{"formula": "orthorhombic ordered Si0.5Ge0.5", "sg": "No. 44", "xc": "HSE06@PBE", "theoretical band-gap energy [eV]": 1.05, "expt.": "Si0.5Ge0.5 (alloy, amorphous): optical gap 1.43 eV (film, hydrogenated a-Si,Ge:H, about 50 at.% Ge, magnetron sputtered, Tauc plot)"}
{"formula": "LaTe", "case": "thin film exposing the (001) face, slab thickness of about 10 Å", "xc": "PBE", "vacuum work function [eV]": 2.72}
{"formula": "hexagonal ordered Mo0.5W0.5Te2", "sg": "No. 187", "xc": "rVV10", "unit-cell parameter a [Å]": 3.598, "c [Å]": 14.24}
{"formula": "Na3As-type Na3Sb", "xc": "HSE06@PBE", "theoretical widest DOS gap near the Fermi level EF [eV]": 0.968, "theoretical energy gap between occupied and unoccupied states [eV]": 0.968, "expt.": "band gap 1.1 eV (hexagonal, Na3As type, n-type)"}
{"formula": "tetragonal RbKLa2Mg4O8", "sg": "No. 139", "xc": "MACE-MPA-0 (machine-learned potential)", "Hill shear modulus [GPa]": 41.26, "Young's modulus (Voigt–Reuss–Hill average) [GPa]": 100.9, "maximum phonon frequency at Γ (simulation cell) [1/cm]": 554.1, "Poisson's ratio (Hill)": 0.223, "longitudinal sound velocity vl (polycrystalline) [km/s]": 5.311, "transverse sound velocity vt of the polycrystalline aggregate [km/s]": 3.172}
{"formula": "Cu5Al", "sg": "P2/m", "case": "(001) surface, 19.0 Å film", "xc": "EAM (force field)", "specific surface energy [J m⁻²]": 1.30}
{"formula": "monoclinic ordered Zr0.5Ti0.5O2", "sg": "No. 13", "xc": "PBE", "theoretical band-gap energy [eV]": 2.70, "expt.": "Zr0.5Ti0.5O2 (alloy, Pbcn): band gap 3.65 eV (diffuse reflectance at room temperature)"}
{"formula": "tetragonal ordered Zr0.75Ti0.25O2", "sg": "No. 121", "case": "Zr_i (q = 0), 24 atoms per supercell", "xc": "PBE0", "theoretical widest DOS gap near the Fermi level EF [eV]": 2.980, "theoretical energy gap between occupied and unoccupied states [eV]": 1.379}
{"formula": "(11-20) rhombohedral ordered Si0.5Ge0.25Sn0.25 surface", "sg": "No. 160", "case": "hydrogen-terminated film, 8.2 Å thick", "xc": "PBEsol", "excess energy per unit surface area vs. the bulk and free H2 molecules [J m⁻²]": 0.212}
{"formula": "monoclinic Al4SnO8", "sg": "No. 12", "xc": "LDA", "theoretical widest DOS gap near the Fermi level EF [eV]": 3.369, "theoretical energy gap between occupied and unoccupied states [eV]": 3.369}
{"formula": "tetragonal BaSe3", "sg": "No. 113", "case": "V_Se (q = 0) (6-fold site), 32-site supercell, μ_Se at the Se-rich limit", "xc": "optB88-vdW", "ΔEf [eV]": 0.94}
{"formula": "NiAl", "sg": "Pmmn", "case": "(001) surface, 20.4 Å film", "xc": "PBE", "mean NN distance [Å]": 2.457, "geometric slab thickness excluding atomic radii [Å]": 18.64, "minimum interatomic distance [Å]": 2.440}